{"formula": "N8SiTi5", "sg": "I-4, tetragonal", "case": "Ga_Ti (site 1 of 2), substituted fraction x = 1/10", "xc": "mBJ", "calculated maximum bandgap in the neighbourhood of the Fermi energy [eV]": 1.644, "calculated E_gap (HOMO-LUMO) [eV]": 0.000}
{"formula": "InGaS2", "sg": "P-6m2", "case": "neutral In vacancy, 32-atom cell", "xc": "PBE+D3(BJ)", "calculated maximum bandgap in the neighbourhood of the Fermi energy [eV]": 0.653, "calculated E_gap (HOMO-LUMO) [eV]": 0.000}
{"formula": "SSeSn", "sg": "P21/m, monoclinic", "case": "Se_i^{×}, +1.6% biaxial strain in the (100) plane (hexagonal {0001}), 24-atom supercell", "xc": "HSE06@PBE", "calculated maximum bandgap in the neighbourhood of the Fermi energy [eV]": 1.108, "calculated E_gap (HOMO-LUMO) [eV]": 1.108, "experimental value": "SSeSn (alloy, P-3m1): band gap = 1.59 eV (nanostructure, diffuse reflectance)"}
{"formula": "Ge3Si11", "sg": "R3m", "xc": "PBE", "remark": "doubtful", "calculated maximum bandgap in the neighbourhood of the Fermi energy [eV]": 0.618, "calculated E_gap (HOMO-LUMO) [eV]": 0.618}
{"formula": "Al3As2Sb", "sg": "P3m1, trigonal", "xc": "HSE06", "calculated maximum bandgap in the neighbourhood of the Fermi energy [eV]": 1.363, "calculated E_gap (HOMO-LUMO) [eV]": 1.363}
{"formula": "wurtzite BP", "sg": "P63mc", "xc": "PBE+D3(BJ)", "calculated maximum bandgap in the neighbourhood of the Fermi energy [eV]": 1.077, "calculated E_gap (HOMO-LUMO) [eV]": 1.077, "experimental value": "BP (F-43m): band gap = 2.0 eV (300 K)"}
{"formula": "aluminium selenide", "sg": "Cc, monoclinic", "case": "Te_Se (site 1 of 3), substituted fraction x = 1/18", "xc": "HSE06@PBE", "calculated maximum bandgap in the neighbourhood of the Fermi energy [eV]": 2.352, "calculated E_gap (HOMO-LUMO) [eV]": 2.352, "experimental value": "undoped Al2Se3 (Cc): band gap = 3.1 eV"}
{"formula": "silicon dioxide", "sg": "C2/c, monoclinic", "xc": "PBEsol", "calculated maximum bandgap in the neighbourhood of the Fermi energy [eV]": 5.646, "calculated E_gap (HOMO-LUMO) [eV]": 5.646, "experimental value": "SiO2 (amorphous, fused silica): band gap = 8.9 eV"}
{"formula": "NaLiNb2O6 (sodium lithium niobium oxide)", "sg": "R3, rhombohedral", "case": "Nb_i^{×}, 40-atom supercell", "xc": "vdW-DF-cx", "calculated maximum bandgap in the neighbourhood of the Fermi energy [eV]": 2.093, "calculated E_gap (HOMO-LUMO) [eV]": 0.000}
{"formula": "In3Al2PAs4", "sg": "Cm", "case": "Sn substituting for As (site 1 of 4), 1 in 12", "xc": "r²SCAN", "remark": "doubtful: the moment doesn't fit the electron count, so bands are partly filled on this k-mesh", "calculated maximum bandgap in the neighbourhood of the Fermi energy [eV]": 0.663, "calculated E_gap (HOMO-LUMO) [eV]": 0.000}
{"formula": "ordered Cd0.25Zn0.75S", "sg": "P3m1, trigonal", "case": "V_S^{×} (site 2 of 4), 32-atom supercell", "xc": "HSE06@PBE", "calculated maximum bandgap in the neighbourhood of the Fermi energy [eV]": 2.168, "calculated E_gap (HOMO-LUMO) [eV]": 2.168, "experimental value": "Cd0.25Zn0.75S (alloy, P63mc): band gap = 3.2 eV (film, optical absorption)"}
{"formula": "ordered PbSe0.125Te0.875", "sg": "C2/m, monoclinic", "case": "Sb_Pb (site 2 of 4), doped with 12.5% antimony", "xc": "AM05", "calculated maximum bandgap in the neighbourhood of the Fermi energy [eV]": 0.448, "calculated E_gap (HOMO-LUMO) [eV]": 0.000}
{"formula": "In2GaAlO6 (indium gallium aluminum oxide)", "sg": "P-6m2, hexagonal", "case": "Zn_Ga, substituted fraction x = 1/4", "xc": "r²SCAN", "calculated maximum bandgap in the neighbourhood of the Fermi energy [eV]": 2.382, "calculated E_gap (HOMO-LUMO) [eV]": 0.000}
{"formula": "ordered GaSe0.75S0.25", "sg": "P3m1, trigonal", "case": "at a (0001) biaxial strain of -2.4%", "xc": "HSE06@PBE", "calculated maximum bandgap in the neighbourhood of the Fermi energy [eV]": 2.043, "calculated E_gap (HOMO-LUMO) [eV]": 2.043}
{"formula": "BiSb3Te6", "case": "I_Te (site 2 of 6) in a sheet, substituted fraction x = 1/12", "xc": "PW91", "calculated maximum bandgap in the neighbourhood of the Fermi energy [eV]": 0.599, "calculated E_gap (HOMO-LUMO) [eV]": 0.000}
{"formula": "ilmenite nickel titanium oxide", "case": "Al_Ni, substituted fraction x = 1/8", "xc": "AM05", "calculated maximum bandgap in the neighbourhood of the Fermi energy [eV]": 0.580, "calculated E_gap (HOMO-LUMO) [eV]": 0.000}
{"formula": "Pb5SnSe6 (lead tin selenide)", "sg": "P2/m, monoclinic", "xc": "r²SCAN", "calculated maximum bandgap in the neighbourhood of the Fermi energy [eV]": 0.306, "calculated E_gap (HOMO-LUMO) [eV]": 0.306}
{"formula": "GeN8Si4Sn", "sg": "R3m, rhombohedral", "case": "V_N^{×} (next to 1 Ge and 3 Si), 28-atom supercell", "xc": "WC", "calculated maximum bandgap in the neighbourhood of the Fermi energy [eV]": 0.499, "calculated E_gap (HOMO-LUMO) [eV]": 0.000}
{"formula": "CdSSeZn", "sg": "P3m1, trigonal", "case": "(0001) biaxial strain ε∥ = +1%, ordered-cell indexing", "xc": "HSE06@PBE", "calculated maximum bandgap in the neighbourhood of the Fermi energy [eV]": 2.088, "calculated E_gap (HOMO-LUMO) [eV]": 2.088, "experimental value": "Cd0.5Zn0.5S0.5Se0.5 (wurtzite, P63mc): band gap = 2.45 eV (film, 300 K, optical transmission)"}
{"formula": "AsO8PSc2", "sg": "I-4m2, tetragonal", "case": "V_O^{×} (next to 1 P), 36-atom supercell", "xc": "revTPSS", "calculated maximum bandgap in the neighbourhood of the Fermi energy [eV]": 2.752, "calculated E_gap (HOMO-LUMO) [eV]": 2.752}
{"formula": "zinc silicon nitride", "sg": "R3m, rhombohedral", "case": "(0001) biaxial strain ε∥ = +0.8%, ordered-cell indexing", "xc": "PBE+D3(BJ)", "calculated maximum bandgap in the neighbourhood of the Fermi energy [eV]": 0.623, "calculated E_gap (HOMO-LUMO) [eV]": 0.623}
{"formula": "Ga6P5As", "sg": "P3m1", "xc": "HSE06", "calculated maximum bandgap in the neighbourhood of the Fermi energy [eV]": 1.847, "calculated E_gap (HOMO-LUMO) [eV]": 1.847}
{"formula": "Pb6SSe5", "sg": "P2/m, monoclinic", "case": "In_Pb (site 2 of 4), doped with 8.33% indium", "xc": "HSEsol", "calculated maximum bandgap in the neighbourhood of the Fermi energy [eV]": 0.267, "calculated E_gap (HOMO-LUMO) [eV]": 0.000}
{"formula": "Mg3Zn3S5Se", "sg": "P3m1", "case": "neutral Zn vacancy (site 2 of 3), 48-atom cell", "xc": "LDA", "remark": "doubtful: the moment doesn't fit the electron count, so bands are partly filled on this k-mesh", "calculated maximum bandgap in the neighbourhood of the Fermi energy [eV]": 2.001, "calculated E_gap (HOMO-LUMO) [eV]": 0.000}